Formula  Space group  System  Method  Remark  Result  measured
LaLuSb2  P4/mmm  -  PET-OMat-S (machine-learned potential)  without LO-TO splitting  highest zone-center phonon frequency 161 cm-1  -
2H-AlCuO2  P6_3/mmc  [1-100]–[0001] shear strain: +6.75%  PET-MAD-S 1.6 (machine-learned potential)  -  energy relative to the unstrained cell 6.916 meV/atom; shear stress 3.261 GPa  -
O3SiZn  Ibam  uniaxial [001] strain of -1%  mBJ  -  calculated smallest direct gap 6.172 eV  -
B2 FeSi  -  uniaxial [001] strain of -0.5%  r2SCAN  doubtful  mean Fermi velocity 1.514 10⁵ m/s  -
Cl3Na  R-3m  uniaxial [1-100] strain of +0.5%  DSH  -  calculated band gap 5.4 eV  -
Mg3CdPbO6  R3m  on the lattice of Mg3CdSnO6  PBEsol  -  density of states within about 0.4 eV of the Fermi level 0.426 states/eV per atom  -
CoSb2W  P6_3/mmc  -  r2SCAN  -  density 11.02 g/cm³; mean distance to the nearest neighbour 2.584 Å; lattice constant a 3.739 Å; lattice constant c 12.11 Å; mean distance from the Sb site to its 6 nearest neighbours 2.641 Å  -
CaO2  I4/mmm  at 8 GPa  DD-RSH-CAM  -  calculated smallest direct gap 6.953 eV  -
Mg2GeSiP4  I-4  -  SCAN+rVV10  -  formation energy -0.5 eV/atom  -
CaGe2PdPt  I-4m2  -  PET-OMat-S (machine-learned potential)  -  bulk modulus 88 GPa  -
Ru3Si2Zn  P4/mmm  at 9 GPa  r2SCAN  -  volume 12 Å³/atom  -
Cl2Fe  R-3m  -  rev-vdW-DF2  -  net magnetic moment 1.3 μB/atom  saturation moment per atom 1.467 μB (single crystal, in a saturating field, 4.2 K, saturation magnetisation above the metamagnetic transition)